DFT results

Formula	Space group	measured	Theory	Result
SiSe2	I-42d	SiSe2 (Ibam): volume = 28.25 Å³/atom (diffraction)	r2SCAN	volume 26.5 Å³ per atom
copper scandium tantalum nitride CuSc2TaN4	P-3m1, #164	-	r2SCAN	density 6.56 g/cm³; energy above competing phases 292 meV/atom; cohesive energy 6.11 eV/atom; states at Fermi level 0.33 per eV per atom
magnesium iron selenide Mg2Fe2Se5	C2/m, #12	-	r2SCAN	largest atomic moment 3.58 μB; magnetisation 0.00 T; lead of parallel spins over the best other order -350 meV per magnetic atom
silicon nitride	R-3, #148	Si3N4 (P63/m): volume = 10.39 Å³/atom (150 K, diffraction)	r2SCAN	volume 10.3 Å³ per atom
GeTaO4	C2/m	-	r2SCAN	density 5.85 g/cm³; energy above competing phases 62 meV/atom; cohesive energy 6.29 eV/atom
magnesium tungsten nitride MgWN2	R3m, #160	-	r2SCAN	energy of formation -1.04 eV per atom
Ca2Co3RuGa3Ge	Pmm2	-	r2SCAN	energy of formation -0.28 eV per atom
L12 scandium trialuminide	-	-	PBEsol	net moment 0.00 μB per atom